DFT results

We ran vdW-DF2 on HfCo4Ge6 in No. 121 (-0.5% uniaxial strain parallel to [110]) and found that its DOS within ~0.4 eV of E_F is 0.524 states/eV per atom. We ran CHGNet 0.3.0 (machine-learned potential) on delafossite InAgO2 in No. 166 (applied [1-100]–[11-20] shear of +2.25%) and found that its energy difference ΔE with respect to the unstrained lattice is 0.753 meV per atom and its shear stress component is 0.712 GPa. We ran r2SCAN+SOC on Cd3HfRh8 in No. 156 and found that its mean atomic volume is 16.1 Å³/atom. When Na2La2SbCl5 in No. 139 (under 0.5 GPa pressure) is calculated with TASK, the calculated direct gap E_g,dir is 0.788 eV. When Ti3Cu2In3 in No. 189 is calculated with SevenNet-l3i5 (machine-learned potential), the G_VRH is 32.40 GPa, the E_VRH is 87.00 GPa, the stiffness matrix element C11 is 135.4 GPa, the stiffness matrix element C12 is 75.81 GPa, the stiffness matrix element C13 is 74.39 GPa and the stiffness matrix element C33 is 114.1 GPa. In the lab, MnRh (tetragonal CuAu (L1_0) type, P4/mmm) shows an ordered moment of 2.3 μB (for Mn, 77 K, neutron diffraction). When CsCl-type MnRh (collinear up-up-down state) is calculated with DFT (r2SCAN), the DOS within ~0.4 eV of E_F is 0.787 states/eV per atom, the spin polarisation in the vicinity of the Fermi level is 11.59 %, the largest atomic spin magnetic moment is 3.869 μ_B and the energy relative to the solution from a ferromagnetic initial guess is 32.00 meV per Mn atom. We ran DFT (PBEsol) on Nb3VSi2Sn2 in No. 187 (remark: without LO-TO splitting) and found that its highest-frequency Γ mode without LO–TO splitting is 432 cm⁻¹. When Ti6AlSnC2 in No. 225 is calculated with DFT (r2SCAN), the mean atomic volume is 14.8 Å³/atom. Experimentally, MgTiO3 (R-3) has a volume of 10.25 Å³/atom (diffraction). We ran r2SCAN+SOC on orthorhombic perovskite magnesium titanate and found that its mean atomic volume is 9.8 Å³/atom. When SrCa3Ir2Ag2N2 in No. 69 is calculated with HSE12s, the calculated bandgap energy is 0.00 eV. When unstrained PbFe0.5Nb0.5O3 (perovskite, Cm) is measured, the band gap is 2.67 eV (ceramic). We ran hybrid DFT (HSE06) on Pb2FeNbO6 in No. 225 (+1.6% uniaxial strain parallel to [110]) (remark: not the ground state) and found that its calculated bandgap energy is 2.48 eV. We ran HSE03 on CoSi2 in C2/m (on the lattice of CoGe2) and found that its DOS within ~0.2 eV of E_F is 0.347 states/eV per atom. Experiment gives unstrained C18H16N2O4 (P-1) a volume of 9.92 Å³/atom (293 K, diffraction). We ran r2SCAN+D3(BJ) on C18H16N2O4 in No. 2 (-3% (100) biaxial strain) and found that its mean atomic volume is 9.0 Å³/atom. When GeP2O6F2 in No. 147 is calculated with rev-vdW-DF2, the formation enthalpy is -2.26 eV per atom. Experimentally, Ir (Fm-3m) has a shear modulus of 209 GPa (polycrystal, 298 K), a Young's modulus of 530 GPa (fcc, 298 K, annealed), a C11 of 580 GPa (single crystal, 300 K) and a C12 of 242 GPa (single crystal, 300 K). When fcc iridium is calculated with DFT (r2SCAN), the DOS within ~0.2 eV of E_F is 0.906 states/eV per atom, the average electron speed at the Fermi level is 7.957 10⁵ m/s, the G_VRH is 239.3 GPa, the E_VRH is 593.0 GPa, the stiffness matrix element C11 is 635.5 GPa and the stiffness matrix element C12 is 249.7 GPa. When Zr2RuPt3Si4 in P-4m2 is calculated with DFT (PBEsol), the formation enthalpy is -0.95 eV per atom. When ZrMnGaC in No. 187 is calculated with MACE-MPA-0 (machine-learned potential), the bulk elastic modulus is 105 GPa. We ran vdW-DF-C09 on rock-salt zinc telluride (remark: doubtful: it includes the strain energy of another functional's geometry) and found that its E − E(P63/mmc) is -67.58 meV per atom. We ran DFT (r2SCAN) on ZnMnGe in P4/nmm (remark: not the ground state; doubtful) and found that its mean atomic volume is 15.7 Å³/atom. Experiment gives PbBPO5 (P3121) at ambient pressure a volume of 11.55 Å³/atom (diffraction). When PbBPO5 in P3121 (at 1.5 GPa) is calculated with DFT (r2SCAN), the mean atomic volume is 11.7 Å³/atom. We ran GW (G0W0 from HSE06) on Pb2CdS2Se in No. 44 and found that its calculated bandgap energy is 1.27 eV. When orthorhombic beryllium silicon nitride ((001)-plane biaxial strain: +1.5%, cell clamped out of plane) is calculated with DFT (PBEsol), the conduction-band effective mass is 0.48 m₀. We ran mBEEF on NaBiS2 in R3m (R3m order with 55% unlike pairs) (remark: doubtful: it includes the strain energy of another functional's geometry) and found that its formation enthalpy is -0.75 eV per atom. We ran DFT (PBEsol) on MnCu4Al5 in No. 123 and found that its DOS within ~0.2 eV of E_F is 0.351 states/eV per atom, its largest atomic spin magnetic moment is 1.084 μ_B and its orbital magnetic moment of the most magnetic element is 0.023 μ_B.